In2AlGa5B2P10 (space group Cm)
functional: DFT (r2SCAN)
electron effective mass m*: 0.20 mₑ

HfMo2Ti2S5Se5 (space group Cm)
functional: r2SCAN+rVV10
density of states N(E) averaged over approximately E_F ± 0.4 eV: 0.379 states/eV per atom
spin polarization near E_F: 33.54 %
maximum spin magnetic moment on a single atom: 1.190 μ_B

(100) In2S3 surface (space group Imm2), 11.8 Å thick film
functional: hybrid DFT (HSE06)
calculated VBM–CBM gap: 2.82 eV
expt.: bulk In2S3 (beta, tetragonal, I41/amd): band gap 2.0 eV (single crystal, optical absorption)

K2OsO2Cl4 (space group I4/mmm)
functional: hybrid DFT (HSE06)
calculated minimum direct band gap: 3.456 eV

(010) TlTaSe3 surface (space group Pnma), 7.2 Å thick film
functional: HSE12
IP: 6.25 eV

Pb4Sn2S5Se (space group Pm), Br on the S site (site 1 of 5), substitution level 1/20
functional: rVV10
cell parameter a: 6.090 Å
unit cell dimension b: 4.272 Å
unit-cell parameter c: 12.79 Å
average nearest-neighbor distance at the 6-coordinate dopant site: 3.205 Å
per-atom volume change ΔV/V_0: 1.111 %

CaAgGe2 (space group Pnma)
functional: DFT (r2SCAN)
cell parameter a: 6.958 Å
unit cell dimension b: 4.385 Å
unit-cell parameter c: 11.20 Å
D_calc: 5.702 g/cc
average nearest-neighbour interatomic distance: 2.670 Å
closest atom–atom distance: 2.465 Å

Sr3Cu2Sn7 (space group P2/m), neutral Cu vacancy, 24-site supercell
functional: DFT (r2SCAN)
mean outward relaxation of the nearest neighbours around the defect: -0.130 Å
max. displacement of host atoms: 0.286 Å

(100) BaAuZnGa2 surface (space group I-4m2), 4.6 Å thick film
functional: PET-OMat-S (machine-learned potential)
E_surf: 0.57 J/m²

Sn3PtS7Te (space group R3m), Cr on the Pt site, substitution level 1/4
functional: DFT (r2SCAN)
remark: doubtful: the moment doesn't fit the electron count, so bands are partly filled on this k-mesh
calculated largest energy gap near the Fermi level: 0.431 eV
calculated E_gap (HOMO-LUMO): 0.000 eV

Ti2Sn3S6Se4 (space group C2/m), freestanding sheet, 1 layer thick
functional: DFT (LDA)
remark: doubtful
E_vac − E_F: 6.19 eV

(110) Mn2NiAl3 surface (space group P4/mmm), 7.8 Å thick film
functional: HISS
calculated VBM–CBM gap: 0.00 eV

NbMoO4 (space group I-4m2), neutral Mo-on-Nb antisite defect, 30-atom cell, chemical potentials of the pure elements
functional: DFT (r2SCAN)
formation energy: 2.52 eV

(11-20) RuPt surface (space group R-3m), 4.1 Å thick film
functional: PBEsol+DMFT
largest screened d-shell local moment in the paramagnetic phase: 0.555 μ_B
largest unscreened (instantaneous) d-shell local moment: 1.732 μ_B
quasiparticle mass enhancement: 1.314

ziesite (Cu2V2O7)
functional: r2SCAN+rVV10
remark: not the ground state
magnetic moment: 0.18 Bohr magnetons per atom

Ga2Ge2TeS (space group P2/m)
functional: PET-OMat-S+D3(BJ) (machine-learned potential)
remark: doubtful: the cell and its end members may not have kept one structure
energy of mixing ΔE_mix (reference states: GaGeTe and GaGeS, both in space group R-3m): -1.852 meV per atom